DFT results

## K2CaSnO4 (space group Pbcm)
hybrid DFT (HSE06) results
calculated least direct gap: 4.50 eV

## SiC (space group Pmc21)
hybrid DFT (HSE06) results
calculated least direct gap: 3.09 eV
measured: SiC (3C, F-43m): smallest direct gap = 6.0 eV (298 K)

## KNaSb(AsF6)F4 (space group P1)
hybrid DFT (HSE06) results
calculated least direct gap: 4.99 eV
calculated band gap with spin-orbit coupling: 4.91 eV

## GdY2Sc3O6(O2)3 (space group Cm)
hybrid DFT (HSE06) results
calculated least direct gap: 4.47 eV

## NiHf(BO3)2 (space group R-3)
r²SCAN+U results
calculated least direct gap: 4.27 eV

## luzonite-type In3GaAs4 (space group P-43m)
HSE06+D3 results
calculated least direct gap: 0.76 eV
calculated band gap with spin-orbit coupling: 0.63 eV
density: 5.72 g/cm³
energy above competing phases: 15 meV/atom
measured: In0.75Ga0.25As (alloy, F-43m): band gap = 0.57 eV (12 K, band-to-band photoluminescence peak)

## Sr3Ge2Sb4 (space group P21/c)
hybrid DFT (HSE06) results
calculated least direct gap: 0.95 eV

## Sr2PbHfSi2O10 (space group P-1)
hybrid DFT (HSE06) results
calculated least direct gap: 4.27 eV

## Ca4EuO(BO3)3 (space group Cm)
hybrid DFT (HSE06) results
calculated least direct gap: 3.57 eV
calculated band gap with spin-orbit coupling: 3.47 eV

## Sm2Th2UO10 (space group R-3m)
hybrid DFT (HSE06) results
remark: 4f levels left out
calculated least direct gap: 3.07 eV

## MgAs4 (space group P41212)
hybrid DFT (HSE06) results
calculated least direct gap: 1.48 eV

## Pr2CI2 (space group P-3m1)
hybrid DFT (HSE06) results
remark: 4f levels left out
calculated least direct gap: 1.04 eV
calculated band gap with spin-orbit coupling: 0.69 eV

## Cr2HfO8 (space group Cmcm)
hybrid DFT (HSE06) results
calculated least direct gap: 2.15 eV
calculated band gap with spin-orbit coupling: 2.14 eV

## La2FeGaO6 (space group P21/c)
hybrid DFT (HSE06) results
calculated least direct gap: 3.70 eV
density: 6.93 g/cm³
energy above competing phases: 10 meV/atom

## Rb10LaIr9O30 (space group R-3m)
hybrid DFT (HSE06) results
calculated least direct gap: 1.16 eV

## Na2Sn(OH)6 (space group R-3)
hybrid DFT (HSE06) results
calculated least direct gap: 5.57 eV
calculated band gap with spin-orbit coupling: 5.40 eV

## Cs3BiO3 (space group P213)
hybrid DFT (HSE06) results
calculated least direct gap: 4.25 eV

## KLaO2 (space group R-3m)
hybrid DFT (HSE06) results
calculated least direct gap: 5.22 eV

## Tl2Sr2TiNb2O10 (space group I4/mmm)
DFT (PBEsol) results
calculated least direct gap: 1.65 eV

## Be5Te4Se (space group I-4)
HSEsol results
calculated least direct gap: 3.15 eV
density: 5.07 g/cm³
energy above competing phases: 16 meV/atom

## SrCa(O2)2 (space group I41/amd)
hybrid DFT (HSE06) results
calculated least direct gap: 4.75 eV

## Cu2O (space group Pn-3m)
hybrid DFT (HSE06) results
calculated least direct gap: 1.96 eV
density: 6.05 g/cm³
energy above competing phases: -13 meV/atom
measured: band gap = 2.17 eV (0 K, direct), density = 6 g/cm³ (293 to 298 K)

## BiNbO4 (space group Cc)
DFT (r2SCAN) results
calculated least direct gap: 3.44 eV
measured: BiNbO4 (P-1): band gap = 3.36 eV (powder, diffuse reflectance)

## zinc-blende BeSe (space group F-43m)
hybrid DFT (HSE06) results
calculated least direct gap: 5.43 eV
density: 4.28 g/cm³
energy above competing phases: -939 meV/atom
measured: smallest direct gap = 5.5 eV (zincblende, direct gap at zone centre), density = 4.315 g/cm³ (sphalerite)

## YBiV2O8 (space group I-4m2)
hybrid DFT (HSE06) results
calculated least direct gap: 4.38 eV
calculated band gap with spin-orbit coupling: 3.90 eV
measured: Bi0.5Y0.5VO4 (alloy, I41/amd): band gap = 2.7 eV (diffuse reflectance onset)

## HgIn4As4Se (space group R3m)
hybrid DFT (HSE06) results
calculated least direct gap: 0.30 eV
calculated band gap with spin-orbit coupling: 0.17 eV

## Ra2ZnTeO6 (space group Fm-3m)
HSEsol results
calculated least direct gap: 2.55 eV
density: 8.99 g/cm³

## Sc2WO6 (space group P321)
hybrid DFT (HSE06) results
calculated least direct gap: 4.75 eV
density: 5.85 g/cm³
energy above competing phases: 16 meV/atom

## CsSi3BP4 (space group C2/m)
hybrid DFT (HSE06) results
calculated least direct gap: 2.07 eV
calculated band gap with spin-orbit coupling: 2.05 eV

## In3TaO7 (space group P-1)
hybrid DFT (HSE06) results
calculated least direct gap: 3.10 eV
calculated band gap with spin-orbit coupling: 3.09 eV

## GaS (space group C2/m)
hybrid DFT (HSE06) results
calculated least direct gap: 2.62 eV
measured: GaS (P63/mmc): smallest direct gap = 2.8 eV (298 K, approximate one-photon absorption edge)

## BiGaO3 (space group R-3)
HSE06+D3 results
calculated least direct gap: 4.26 eV
density: 7.67 g/cm³